N12 gives SrLaFe2O5 [P4/mmm, tetragonal] an electronic density of states near the Fermi level (within about 0.2 eV) of 0.509 states/eV per atom, a spin polarisation in the vicinity of the Fermi level of -30.86 % and a highest spin magnetic moment among all atomic sites of 2.620 μ_B.
PBEsol predicts that RuPd3Ge4 [Pm, monoclinic] (under biaxial strain of +3% in the (001) plane, other dimensions fixed) has an electronic density of states near the Fermi level (within about 0.2 eV) of 0.402 states/eV per atom, an energy relative to the unstrained structure of 27.24 meV per atom and an average in-plane stress (tensile positive) of 8.869 GPa.
As measured, unstrained FeAl (Pm-3m) has an ordered moment of 0 μB (for Fe). HSE06 gives iron monoaluminide [Pm-3m, cubic] (-0.8% equibiaxial strain in (111)) (remark: doubtful: the run may have ended in a false, metastable or unconverged electronic or spin state) an electronic density of states near the Fermi level (within about 0.2 eV) of 0.443 states/eV per atom, a spin polarisation in the vicinity of the Fermi level of 14.60 % and a highest spin magnetic moment among all atomic sites of 1.684 μ_B.
PBEsol gives Y4Co2InGa3 [Cm, monoclinic] (-1.5% uniaxial strain parallel to [010]) an electronic density of states near the Fermi level (within about 0.2 eV) of 0.723 states/eV per atom, an energy relative to the unstrained structure of 0.327 meV per atom and a uniaxial stress (tension positive) of -0.477 GPa.